Compound; Symmetry; System; Theory; Remark; Result; experiment
hexagonal actinium oxide; -; at 8 GPa; TM; -; volume 17 Å³/atom; Ac2O3 (P-3m1) at ambient pressure: volume = 18.16 Å³/atom (diffraction)
orthorhombic Ba2CuNiGe6; Amm2; at 2 GPa; r2SCAN; -; density of states within about 0.2 eV of the Fermi level 0.318 states/eV per atom; -
YNb2Ge2; I4/mmm; -; HSE06; -; lowest optical phonon at the zone centre (negative if imaginary) 140.2 cm⁻¹; -
chalcopyrite copper aluminum ditelluride; -; -2.4% biaxial strain in the (001) plane; PBEsol+D3; -; "energy relative to the unstrained cell 5.907 meV/atom; mean in-plane stress, positive in tension -1.729 GPa"; -
rhombohedral CaSc2ZrO6; R3; -; PBEsol; without LO-TO splitting; top optical phonon 651 cm-1; -
tetragonal In3PSb2; I-4m2; -; r2SCAN; -; "lowest optical phonon at the zone centre (negative if imaginary) 39.81 cm⁻¹; mean lattice thermal conductivity at 300 K 10.67 W/(m K); lattice thermal conductivity across the c axis at 300 K 11.51 W/(m K); lattice thermal conductivity along the c axis at 300 K 9.000 W/(m K); mean lattice thermal conductivity at 300 K with a single isotope of each element 10.72 W/(m K)"; -
monoclinic Cs2KTlF4; Cm; -; rev-vdW-DF2; doubtful: it includes the strain energy of another functional's geometry; energy of mixing from Cs3TlF4 and K3TlF4 in the R3m structure 32.11 meV/atom; -
tetragonal CsRbCd2Bi2; P4mm; -; r²SCAN-L; -; energy of formation -0.4 eV/atom; -
orthorhombic Ta3Pd; Cmmm; -; PBEsol; -; volume 17 Å³/atom; -
monoclinic In3GaP3As; Cm; -; PET-MAD-S 1.6 (machine-learned potential); without LO-TO splitting; top optical phonon 346 cm-1; -
tetragonal PtNi2Al; I-4m2; -; vdW-DF-C09; -; net moment 0.0 μB/atom; -
δ-Pd2Al3; -; at 4.5 GPa; PBEsol; without LO-TO splitting; top optical phonon 359 cm-1; -
cubic AgTeF6; Fm-3m; +2.4% biaxial strain in the (111) plane, other dimensions held; HSE06; -; "density of states within about 0.2 eV of the Fermi level 0.243 states/eV per atom; energy relative to the unstrained cell 3.750 meV/atom; mean in-plane stress, positive in tension 1.063 GPa"; -
rhombohedral GeSi13; R3m; -; r2SCAN; -; "lattice constant a 3.860 Å; lattice constant c 66.17 Å; density 2.554 g/cm³; mean distance to the nearest neighbour 2.359 Å"; -
orthorhombic WCo; Pmma; +0.75% biaxial strain in the (001) plane; PBEsol; -; volume 13 Å³/atom; -
trigonal K2LiInCl6; P-3m1; -; PBEsol; -; volume 26 Å³/atom; -
orthorhombic KTlCu2Cl4; I222; -; PBEsol; -; bulk modulus 14 GPa; -
hexagonal zinc telluride; P63mc; at 2 GPa; PBEsol; -; calculated smallest direct gap 1.456 eV; ZnTe (P63mc): band gap = 2.3 eV (nanostructure, micro-photoluminescence of single nanowires at room temperature)
rhombohedral Al4C3; R-3m; +1% uniaxial strain along [11-20]; HSE06; -; calculated band gap 2.1 eV; unstrained Al4C3 (R-3m): band gap = 2.3 eV (single crystal, optical absorption)
tetragonal HfZrAg2Cu2Al2; P-4m2; on the lattice of HfZrPd2Cu2Al2; PBEsol; -; "resistivity from phonons at 300 K (in the basal plane) 22.12 μΩ cm; resistivity from phonons at 300 K (along c) 22.69 μΩ cm; electron-phonon coupling constant λ 0.463; electrons' mean free path at 300 K 5.757 nm"; -
rhombohedral Pb4MgS5; R-3m; at 0.5 GPa; r2SCAN; -; volume 25 Å³/atom; -
monoclinic magnesium metastannate; P21/m; -; HSE06+D3(BJ); -; calculated band gap 3.4 eV; MgSnO3 (phase not stated): optical gap = 3.38 eV (film, direct allowed, spray-deposited from 1:1 Mg:Sn solution, annealed at 500 C, Tauc plot)
ω-niobium; -; +3% uniaxial strain along [1-100]; GFN1-xTB (tight binding); -; volume 20 Å³/atom; unstrained Nb (Im-3m): volume = 17.98 Å³/atom (diffraction)
monoclinic GeTaSi2C3Sn; Cm; -; HSE12s; -; volume 15 Å³/atom; -